Computed values

crystal	space group	case	functional	remark	result	experiment
Ca<sub>2</sub>SSe	No. 166	+1.5% uniaxial strain parallel to [0001]	PET-MAD-S 1.6 (machine-learned potential)	-	volume 25 Å³/atom	-
Sn<sub>3</sub>Se<sub>4</sub>	No. 55	with the lattice vectors of Pb<sub>3</sub>Se<sub>4</sub>	HSE	-	calculated band gap 0.0 eV	-
Ba3SrC8	C2	+3.6% shear strain between [100] and [010]	r²SCAN	-	lowest optical phonon at the zone centre (negative if imaginary) 45.13 cm⁻¹	-
CsBeP	P-6m2	-	PET-MAD-S 1.6 (machine-learned potential)	-	bulk modulus 45 GPa	-
Ti<sub>2</sub>TaAl<sub>3</sub>	No. 65	-	OFR2	-	density of states within about 0.2 eV of the Fermi level 0.634 states/eV per atom	-
TaAgZn<sub>2</sub>	No. 99	-	HSE	-	energy of formation 0.1 eV/atom	-
NaCl-type CaSe	-	+1.5% strain along the [111] axis, no transverse cell relaxation	HSE	-	calculated band gap 3.0 eV	unstrained CaSe (Fm-3m): band gap 3.85 eV
MgGa<sub>2</sub>SnAs<sub>4</sub>	No. 121	-	r²SCAN	doubtful	lattice thermal conductivity across the c axis at 300 K 16.17 W/(m K)	-
Ta2Ti	I4/mmm	-	MS-PBEl	-	volume 18 Å³/atom	-
VCrTi2Ta2C6	C2	-	GGA-PBEsol	doubtful: it relaxed to a cell whose proportions differ from the given one's by over 8%	density of states within about 0.4 eV of the Fermi level 0.453 states/eV per atom; spin polarisation near the Fermi level 9.18 %; highest zone-centre vibration of the computed cell 783.2 cm⁻¹; largest spin moment on one atom 1.065 μB; energy of mixing from VTiTaC3 and CrTiTaC3 in the Imm2 structure 0.773 meV/atom	-
Al<sub>2</sub>TaNbSe<sub>8</sub>	No. 71	-	r²SCAN-L	-	calculated band gap 0.0 eV	-
LaYPdGa	No. 38	-	HSE	-	calculated band gap 0.0 eV	-
Ni<sub>3</sub>In	No. 139	-	r²SCAN	-	volume 13 Å³/atom	-
Zn<sub>5</sub>NiO<sub>6</sub>	No. 12	strained +1.5% in shear between [100] and [010]	AM05	-	largest spin moment on one atom 1.492 μB	-
Ag<sub>2</sub>HgSnSe<sub>2</sub>Te<sub>2</sub>	No. 42	-	GGA-PBEsol	-	elastic Debye temperature 152.7 K	-
BaPb<sub>2</sub>O<sub>3</sub>	No. 71	-	GGA-PBEsol	-	lowest optical phonon at the zone centre (negative if imaginary) -207.1 cm⁻¹	-
Ba<sub>6</sub>SnS<sub>8</sub>	No. 225	-	r²SCAN	-	volume 34 Å³/atom	-
FePSe	No. 31	-	GGA-PBEsol	-	volume 14 Å³/atom	-
Na<sub>2</sub>YBiTe<sub>4</sub>	No. 10	-2% (100) biaxial strain	mTASK	-	calculated band gap 2.6 eV	-
HfNb<sub>3</sub>O<sub>6</sub>	No. 148	-	HSE	-	volume 14 Å³/atom	-
Ba2MgB2O6	R-3m	-	GGA-PBEsol	-	volume 12 Å³/atom	volume 12.38 Å³/atom (diffraction)
GaTaO<sub>4</sub>	No. 216	-	LDA	-	mean electronic relative permittivity 2.345; long-wavelength refractive index (mean over directions) 1.531; birefringence (extraordinary less ordinary index) 0.000	-
NbPdGe	P63/mmc	-	optB86b-vdW	-	density of states within about 0.2 eV of the Fermi level 0.637 states/eV per atom	-
AgHg2InSe4	Cm	-	GGA-PBEsol	-	volume 28 Å³/atom	-